crystal	space group	system	theory	remark	result	experiment
rhombohedral Bi2RuFeO6	R3, No. 146	-	vdW-DF-cx	doubtful: it includes the strain energy of another functional's geometry	energy of formation -1.23 eV/atom	-
tetragonal CGeSi14	P-42m, No. 111	-	DFT (PBEsol)	-	density 2.657 g/cm³; mean distance to the nearest neighbour 2.221 Å; lattice constant a 5.312 Å; lattice constant c 10.58 Å; mean distance from the C site to its 4 nearest neighbours 1.988 Å	-
CrSi	P213	+0.5% uniaxial strain along [111]	CHGNet 0.3.0 (machine-learned potential)	-	volume 12.1 Å³/atom	unstrained CrSi (P213): volume = 12.33 Å³/atom (diffraction)
monoclinic Sn2GeSi7	Cm, No. 8	+2% biaxial strain parallel to (010)	GW (G0W0@PBE)	-	calculated band gap 0.59 eV	-
tetragonal MoN	I4/mmm, No. 139	-	PBE+D3(BJ)	-	density of states within about 0.2 eV of the Fermi level 0.473 states/eV per atom; mean Fermi velocity 4.646 10⁵ m/s	-
monoclinic WMoN2	C2/m, No. 12	+0.8% [010] uniaxial strain	DFT (PBEsol)	-	lattice constant a 12.38 Å; lattice constant b 2.853 Å; lattice constant c 7.506 Å; density 12.87 g/cm³; mean distance to the nearest neighbour 2.160 Å; shortest distance from W to its first shell of neighbours 2.153 Å	-
orthorhombic WMo3Te8	Pmm2, No. 25	-	HSE06@PBE	-	calculated band gap 1.12 eV	-
CsCu2Cl3	Cmcm	-	AM05	doubtful: it relaxed to a cell whose proportions differ from the given one's by over 8%	hole mass (harmonic mean over directions) 3.436 m_e	-
trigonal LaYO3	P3m1, No. 156	20 GPa	DFT (PBEsol)	-	volume 12.9 Å³/atom	-
hexagonal SiO2	P6_322, No. 182	8 GPa	PBEsol+D3(BJ)	-	volume 13.1 Å³/atom	SiO2 (P3221) at ambient pressure: volume = 12.55 Å³/atom (diffraction)
matlockite-type LaOCl	-	-	DFT (PBE)	-	static permittivity 17.8	LaOCl (P4/nmm): static permittivity = 10.8 (nanostructure, along c)
NaLiBa2Bi2	P-62m	-	PET-OMat-S (machine-learned potential)	-	lowest optical phonon at the zone centre (negative if imaginary) 42.87 cm⁻¹	-
IrPtGeSi	Pm	-1.5% biaxial strain in the (001) plane	DFT (PBE)	-	density of states within about 0.2 eV of the Fermi level 0.156 states/eV per atom; energy relative to the unstrained cell 7.026 meV/atom; mean in-plane stress, positive in tension -4.789 GPa	-
monoclinic NiCu5	C2/m, No. 12	-1.5% biaxial strain parallel to (001)	DFT-LDA	-	density of states within about 0.2 eV of the Fermi level 0.394 states/eV per atom; energy relative to the unstrained cell 5.879 meV/atom; mean in-plane stress, positive in tension -6.005 GPa	-
tetragonal ScPb2NbO6	P4/mmm, No. 123	-	DFT (PBE)	doubtful: it includes the strain energy of another functional's geometry	energy of formation -2.24 eV/atom	-
tetragonal NaZn2Al2	I4/mmm, No. 139	-	DFT-LDA	-	lattice constant a 3.903 Å; lattice constant c 11.91 Å; density 3.803 g/cm³; mean distance to the nearest neighbour 2.669 Å; shortest distance from Na to its first shell of neighbours 3.050 Å; longest distance from Na to its first shell of neighbours 3.050 Å	-
KH2PO3Te	Cm	-	DFT (PBEsol)	doubtful	hole mass (harmonic mean over directions) 1.632 m_e	-
monoclinic FeNiP	Pm, No. 6	-	PET-OMat-S (machine-learned potential)	-	energy of formation -0.50 eV/atom	-
rhombohedral Cs4GaTaCl12	R-3m, No. 166	-	DFT (PBEsol)	-	density 3.649 g/cm³; mean distance to the nearest neighbour 2.593 Å; lattice constant a 7.290 Å; lattice constant c 35.82 Å; mean distance from the Ta site to its 6 nearest neighbours 2.355 Å	-
InGa3As2Sb2	Pm	-1% biaxial strain in the (001) plane	DFT (PBE)	doubtful	density of states within about 0.2 eV of the Fermi level 0.072 states/eV per atom	-
tetragonal KMgBi	P4/nmm, No. 129	-	DFT (PBEsol)	-	lattice constant a 4.866 Å; lattice constant c 8.333 Å; density 4.585 g/cm³; mean distance to the nearest neighbour 3.201 Å	a = 4.881, c = 8.382 Å
TeMoO6	-	free-standing 2D crystal, using the WMoO6 cell parameters	DFT-LDA	doubtful	density of states within about 0.2 eV of the Fermi level 0.173 states/eV per atom	-
trigonal Nb2WMoS8	P3m1, No. 156	+1% biaxial strain parallel to (0001)	PBE+D3(BJ)	-	energy relative to the unstrained cell 2.605 meV/atom; mean in-plane stress, positive in tension 2.556 GPa	-
Zn6O4SeS	P-3m1	-	RPBE	-	density of states within about 0.4 eV of the Fermi level 0.091 states/eV per atom	-